Simulation summary

GGA-PBEsol predicts that tetragonal Ta5Nb2Ru7 (P4/mmm, tetragonal) (+3% biaxial strain in the (001) plane) has a calculated energy gap of 0.00 eV.

optB88-vdW gives hexagonal BN (P63/mmc, hexagonal) (+2.4% biaxial strain in the (0001) plane) a calculated energy gap of 3.16 eV. As measured, unstrained BN (hexagonal, P63/mmc) has a band gap of 6.4 eV (approximate).

WC predicts that rhombohedral Al4C3 (+3% biaxial strain in the (0001) plane, other dimensions held) has a calculated energy gap of 1.19 eV. Experimentally, unstrained Al4C3 (R-3m) has a band gap of 2.3 eV (single crystal, optical absorption).

rev-vdW-DF2 gives ZnSiN2 (P-6m2) (at 8 GPa) a calculated energy gap of 0.00 eV.

GGA-PBE gives trigonal MoCoAl (P31m, trigonal) a calculated energy gap of 0.00 eV.

PBEsol+D3 predicts that rhombohedral InSbSe2Te (R3m, rhombohedral) (+1% biaxial strain in the (0001) plane) has a calculated energy gap of 0.16 eV.

revTPSS predicts that tetragonal IrCuAl2 (P4mm, tetragonal) has a calculated energy gap of 0.00 eV.

HSE gives orthorhombic Bi2Se3 (Pnma, orthorhombic) (at 1.5 GPa) a calculated energy gap of 1.28 eV. In experiments on Bi2Se3 (quintuple-layer structure, R-3m) at ambient pressure, the band gap is 0.3 eV (ARPES).

DFT-LDA gives orthorhombic Li2ClI (Amm2, orthorhombic) (on the lattice of In2ClI) a calculated energy gap of 3.09 eV.

HSE06@PBE predicts that orthorhombic Sr3PbF8 (Cmmm, orthorhombic) (on the lattice of Ca3PbF8) has a calculated energy gap of 6.43 eV.

r²SCAN gives monoclinic Al2SiO5 (C2/c, monoclinic) a calculated energy gap of 6.90 eV. As measured, Al2SiO5 (Pnma) has a band gap of 9.1 eV (single crystal, XPS valence edge plus core-level electron energy loss onset).

HSE06@PBE predicts that monoclinic MgHgSe2 (Pm, monoclinic) (+1% biaxial strain in the (001) plane, other dimensions held) has a calculated energy gap of 1.29 eV.

GGA-PBE gives rhombohedral NaCuTa2O6 (R3, rhombohedral) (at 2 GPa) a calculated energy gap of 0.83 eV.

r²SCAN gives tetragonal Rb2FBr (P4/mbm, tetragonal) (-1% uniaxial strain along [100]) a calculated energy gap of 4.44 eV.

B3LYP predicts that orthorhombic GaB7N8 (Imm2, orthorhombic) (at 1.5 GPa) has a calculated energy gap of 2.67 eV.

GGA-PBEsol predicts that cubic Na2WO4 (+0.8% biaxial strain in the (001) plane) has a calculated energy gap of 4.91 eV.

HSE06@PBE predicts that Na2AuP (Cmcm) (-0.5% uniaxial strain along [001]) has a calculated energy gap of 0.81 eV.

HSE predicts that trigonal Hf2ZrSSe5 (P3m1, trigonal) (-1.6% biaxial strain in the (0001) plane) (remark: doubtful: the step to a band edge, which was taken from another method's bands, may not hold here) has a calculated energy gap of 0.63 eV.

HSE predicts that tetradymite-type Sb2SeTe2 (+1.5% shear strain between [11-20] and [0001]) (remark: doubtful: the step to a band edge, which was taken from another method's bands, may not hold here) has a calculated energy gap of 0.00 eV. Experimentally, unstrained Sb2SeTe2 (R-3m) has a band gap of 0.34 eV (296 K, optical transmission).

GGA-PBEsol predicts that NiAs-type MoN (P63/mmc, hexagonal) (+1.5% biaxial strain in the (11-20) plane) has a calculated energy gap of 0.00 eV. Measurements on unstrained MoN (P63mc) find a band gap of 0 eV (a metal, no gap).

GLLB-SC gives ZrGeO4 (I41/a) (+2.25% uniaxial strain along [001]) a calculated energy gap of 6.80 eV.

HSE03 gives Sc2Ge2S5 (P-3m1) a calculated energy gap of 1.24 eV.

GGA-PBE gives 2H-SiC (+1% biaxial strain in the (0001) plane) a calculated energy gap of 2.42 eV. Measurements on unstrained SiC (2H, P63mc) find a band gap of 3.3 eV (298 K, indirect, approximate).

PBE0 predicts that 2H-CuInO2 (P63/mmc, hexagonal) has a calculated energy gap of 2.24 eV.

rev-vdW-DF2 predicts that tetragonal MoH (P42/mmc, tetragonal) has a calculated energy gap of 0.00 eV.

GGA-PBE predicts that orthorhombic ScTiN2 (Pmmn, orthorhombic) (+2% uniaxial strain along [010], other dimensions held) has a calculated energy gap of 0.00 eV.

HSE06@PBE predicts that an isolated sheet of GaSe has a calculated energy gap of 2.59 eV.

HSE gives trigonal Sc2AlN3 (P-3m1, trigonal) (+1% uniaxial strain along [1-100]) a calculated energy gap of 1.42 eV.

GGA-PBEsol gives PtAl (R-3m) a calculated energy gap of 0.00 eV. In experiments on PtAl (P213), the band gap is 0 eV (a metal, no gap).

r²SCAN gives hexagonal LaY (P-6m2, hexagonal) a calculated energy gap of 0.00 eV. Measurements on LaY (phase not stated) find a band gap of 0 eV (a metal, no gap).

DFT-LDA gives hexagonal W3MoS8 (P-6m2, hexagonal) (-4.5% biaxial strain in the (0001) plane) a calculated energy gap of 0.88 eV. In experiments on Mo0.25W0.75S2 (alloy, P63/mmc), the band gap is 2.27 eV (1 layer, 300 K, scanning tunnelling spectroscopy).

GGA-PBEsol predicts that orthorhombic Ti4CN3 (Cmmm, orthorhombic) (+0.5% biaxial strain in the (100) plane) has a calculated energy gap of 0.00 eV.